Task: estimate the r2SCAN, from the elastic constants result for SrCaSn (space group Pnma).
Answer: longitudinal sound speed of a polycrystal 3.96 km/s, shear sound speed of a polycrystal 2.36 km/s and Debye temperature from the elastic constants 237 K

Q: What does PBEsol, from the elastic constants give for Li2Y3CuGe3 (space group Amm2)?
A: The longitudinal sound speed of a polycrystal is 5.20 km/s, the shear sound speed of a polycrystal is 3.17 km/s and the Debye temperature from the elastic constants is 387 K.

Q: What does r2SCAN, from the elastic constants give for GdGaAl (space group P-6m2)?
A: The longitudinal sound speed of a polycrystal is 4.72 km/s, the shear sound speed of a polycrystal is 2.88 km/s and the Debye temperature from the elastic constants is 334 K.

Q: What does PBEsol, from the elastic constants give for W2Mo2N3 (space group R3m)?
A: The longitudinal sound speed of a polycrystal is 6.93 km/s, the shear sound speed of a polycrystal is 3.85 km/s and the Debye temperature from the elastic constants is 577 K.

Q: What does r2SCAN, from the elastic constants give for MnPtAl (space group P63/mmc)?
A: The longitudinal sound speed of a polycrystal is 4.69 km/s, the shear sound speed of a polycrystal is 2.30 km/s and the Debye temperature from the elastic constants is 308 K.

Task: estimate the PBE, from the elastic constants result for NiAs-type titanium(II) selenide.
Answer: longitudinal sound speed of a polycrystal 5.80 km/s, shear sound speed of a polycrystal 3.37 km/s and Debye temperature from the elastic constants 416 K

Task: estimate the PBE, from the elastic constants result for LiThZn2Si2 (space group P-3m1).
Answer: longitudinal sound speed of a polycrystal 4.66 km/s, shear sound speed of a polycrystal 2.65 km/s and Debye temperature from the elastic constants 328 K

Task: estimate the r2SCAN, from the elastic constants result for BiMg2AlO6 (space group R3).
Answer: longitudinal sound speed of a polycrystal 7.13 km/s, shear sound speed of a polycrystal 4.07 km/s and Debye temperature from the elastic constants 612 K

Task: estimate the PBE, from the elastic constants result for full-Heusler Co2MnGa.
Answer: longitudinal sound speed of a polycrystal 5.98 km/s, shear sound speed of a polycrystal 3.16 km/s and Debye temperature from the elastic constants 450 K
When it is measured, the Debye temperature is 360 K (L21 full Heusler, single crystal, calorimetric, specific heat).

Q: What does r2SCAN+U, from the elastic constants give for Ca2MnO3 (space group C2/m)?
A: The longitudinal sound speed of a polycrystal is 7.53 km/s, the shear sound speed of a polycrystal is 4.27 km/s and the Debye temperature from the elastic constants is 604 K.

Task: estimate the PBEsol, from the elastic constants result for KVMoO6 (space group Cm).
Answer: longitudinal sound speed of a polycrystal 4.46 km/s, shear sound speed of a polycrystal 2.47 km/s and Debye temperature from the elastic constants 312 K

Q: What does r2SCAN+rVV10, from the elastic constants give for NaZnAs (space group P4/nmm)?
A: The longitudinal sound speed of a polycrystal is 4.22 km/s, the shear sound speed of a polycrystal is 2.42 km/s and the Debye temperature from the elastic constants is 292 K.

Task: estimate the PBEsol, from the elastic constants result for Li3Sc3Nb2C4 (space group P-3m1).
Answer: longitudinal sound speed of a polycrystal 5.40 km/s, shear sound speed of a polycrystal 3.05 km/s and Debye temperature from the elastic constants 307 K

Q: What does r2SCAN+rVV10, from the elastic constants give for KNi2F8 (space group P-1)?
A: The longitudinal sound speed of a polycrystal is 4.08 km/s, the shear sound speed of a polycrystal is 2.27 km/s and the Debye temperature from the elastic constants is 297 K.